According to DFT (PBEsol), PtTa (Pmma, orthorhombic) has a density of states within about 0.2 eV of the Fermi energy of 0.787 states/eV per atom, an average electron speed at the Fermi level of 4.024 10⁵ m/s, a G_Hill of 121.5 GPa, a Hill Young's modulus EH of 316.9 GPa, a Poisson's ratio νH in the Hill approximation of 0.304 and a polycrystalline P-wave velocity of 4.694 km/s.
At the HISS+SOC level, Al2Pd (Fm-3m, cubic) (at 8 gigapascals) shows a density of states within about 0.2 eV of the Fermi energy of 0.304 states/eV per atom and an average electron speed at the Fermi level of 13.07 10⁵ m/s.
At the HSE06+D3(BJ) level, Sb2Ga2Se3Te3 (P2/m) (+5.4% shear strain between [010] and [100]) shows a density of states within about 0.2 eV of the Fermi energy of 0.278 states/eV per atom.
According to r²SCAN+SOC, KPrS2 (R-3m) has a density of states within about 0.2 eV of the Fermi energy of 0.971 states/eV per atom, a maximum local spin moment of 1.903 Bohr magnetons and a maximum on-site orbital magnetic moment (absolute value) of 0.520 Bohr magnetons.
At the WC level, V3TaHf2C4 (P-3m1, trigonal) shows a density of states within about 0.2 eV of the Fermi energy of 0.500 states/eV per atom, a spin polarisation in the vicinity of the Fermi level of 16.77 % and a maximum local spin moment of 0.737 Bohr magnetons.
According to HISS, BiSnCu (R-3m, rhombohedral) (remark: doubtful: it relaxed to a cell whose proportions differ from the given one's by over 8%) has a density of states within about 0.2 eV of the Fermi energy of 0.180 states/eV per atom.
At the DFT (r2SCAN) level, PbZnH6 (R-3m, rhombohedral) (fixed NiPbH6 cell) shows a density of states within about 0.2 eV of the Fermi energy of 0.177 states/eV per atom.
According to optB88-vdW, PdLaGeN (P4/nmm, tetragonal) has a density of states within about 0.2 eV of the Fermi energy of 0.421 states/eV per atom.
At the PBEsol+SOC level, AlCoRuTi (Pmmm, orthorhombic) shows a density of states within about 0.2 eV of the Fermi energy of 0.167 states/eV per atom.
As measured, unstrained Cr2Se3 (R-3) has an ordered moment of 2.6 μB (for Cr, 6.5 K, quoted from the magnetic structure study of Adachi et al.). According to optB86b-vdW, rhombohedral Cr2Se3 (R-3) (-1% biaxial strain in the (0001) plane) has a density of states within about 0.2 eV of the Fermi energy of 0.219 states/eV per atom, a spin polarisation in the vicinity of the Fermi level of 79.18 % and a maximum local spin moment of 2.974 Bohr magnetons.
At the DFT (r2SCAN) level, ZnFeV4 (P4/mmm, tetragonal) (remark: doubtful) shows a density of states within about 0.2 eV of the Fermi energy of 0.736 states/eV per atom, a spin polarisation in the vicinity of the Fermi level of -24.34 % and a maximum local spin moment of 2.063 Bohr magnetons.
At the optB88-vdW level, Sn3HgTeSe3 (Amm2, orthorhombic) (fixed PbSn3TeSe3 cell) shows a density of states within about 0.2 eV of the Fermi energy of 0.292 states/eV per atom.
According to r²SCAN+D3(BJ), monoclinic niobium(IV) telluride has a density of states within about 0.2 eV of the Fermi energy of 0.388 states/eV per atom.
According to hybrid DFT (HSE06), HfGe3 (Cmcm, orthorhombic) (remark: doubtful: the k-mesh, or the interpolation on it, may be too coarse) has a density of states within about 0.2 eV of the Fermi energy of 0.300 states/eV per atom.
At the DFT (PBEsol) level, Al3Cr4Hf (P4/mmm, tetragonal) shows a density of states within about 0.2 eV of the Fermi energy of 0.628 states/eV per atom, a spin polarisation in the vicinity of the Fermi level of -23.59 %, a G_Hill of 87.56 GPa, a Hill Young's modulus EH of 216.1 GPa, a C11 of 216.2 GPa and a C12 of 100.3 GPa.
At the DFT-LDA level, AlCd3Ni4 (I4/mmm, tetragonal) (fixed Pd4Cd3Al cell) shows a density of states within about 0.2 eV of the Fermi energy of 0.571 states/eV per atom.
According to vdW-DF3-opt2, Zn4RhIrCa2 (Amm2, orthorhombic) has a density of states within about 0.2 eV of the Fermi energy of 0.417 states/eV per atom.
According to PBEsol+SOC, In3AuPt2Gd3 (P-62m, hexagonal) has a density of states within about 0.2 eV of the Fermi energy of 0.570 states/eV per atom, a maximum local spin moment of 6.755 Bohr magnetons and a maximum on-site orbital magnetic moment (absolute value) of 0.045 Bohr magnetons.
According to DFT-LDA, CoMn2S2O4 (Cm, monoclinic) (+0.8% uniaxial deformation along [010]) has a density of states within about 0.2 eV of the Fermi energy of 0.420 states/eV per atom and a maximum local spin moment of 2.663 Bohr magnetons.
According to AM05, GaCu2AgTe4 (I-42m, tetragonal) has a density of states within about 0.2 eV of the Fermi energy of 0.619 states/eV per atom.
According to DFT (PBEsol), AlMnV2 (P42/mmc, tetragonal) has a density of states within about 0.2 eV of the Fermi energy of 0.628 states/eV per atom.
According to DFT (PBEsol), NiLaMg2 (Cmcm, orthorhombic) has a density of states within about 0.2 eV of the Fermi energy of 0.609 states/eV per atom.
At the WC level, PbAuPdZr (F-43m, cubic) shows a density of states within about 0.2 eV of the Fermi energy of 0.428 states/eV per atom and an average electron speed at the Fermi level of 6.617 10⁵ m/s.
According to hybrid DFT (HSE06), CuAu2Sn4 (R-3m) has a density of states within about 0.2 eV of the Fermi energy of 0.362 states/eV per atom.
At the DFT-LDA level, Sn3AgAu3 (Cm, monoclinic) shows a density of states within about 0.2 eV of the Fermi energy of 0.375 states/eV per atom.
At the DFT (PBEsol) level, ZrAuAl (Imma) (remark: doubtful: the average over energy may be far from the value at the Fermi level itself, and can even change the other way) shows a density of states within about 0.2 eV of the Fermi energy of 1.134 states/eV per atom.
According to HISS+SOC, Co3PtZr2Si4 (P-4m2, tetragonal) has a density of states within about 0.2 eV of the Fermi energy of 0.309 states/eV per atom.
According to DFT-LDA, GaFe2C (P63/mmc, hexagonal) (remark: not the ground state) has a density of states within about 0.2 eV of the Fermi energy of 0.987 states/eV per atom, a spin polarisation in the vicinity of the Fermi level of -45.13 % and a maximum local spin moment of 0.875 Bohr magnetons.
According to WC, PdYGeSi (Cmcm, orthorhombic) (+1.5% biaxial (010) strain at constant perpendicular cell length) has a density of states within about 0.2 eV of the Fermi energy of 0.327 states/eV per atom.
According to HISS+SOC, NiPtBi3 (P21/m) has a density of states within about 0.2 eV of the Fermi energy of 0.401 states/eV per atom.
At the PBEsol+SOC level, In8Co (P-62m, hexagonal) shows a density of states within about 0.2 eV of the Fermi energy of 0.444 states/eV per atom.
According to DFT (PBEsol), In2Hf3 (R-3m, rhombohedral) (at 0.5 gigapascals) has a density of states within about 0.2 eV of the Fermi energy of 0.969 states/eV per atom.